We ran r2SCAN+D3(BJ) on SrNa4Te2F2 (P4/mmm, tetragonal) (at 4 GPa) and found that its average volume per atom is 23.6 A^3/atom.
When Zr5Te4 (I4/m, tetragonal) (+1% uniaxial strain along [100]) is calculated with DFT (PBEsol), the average volume per atom is 24.4 A^3/atom. Experimentally, unstrained Zr5Te4 (I4/m) has a volume of 24.74 Å³/atom (293 K, diffraction).
When Co3SrO4 (Cmmm, orthorhombic) is calculated with MACE-MPA-0 (machine-learned potential), the average volume per atom is 14.6 A^3/atom.
We ran DFT (r2SCAN) on In3NiRh2Y3 (P-62m, hexagonal) and found that its average volume per atom is 20.7 A^3/atom.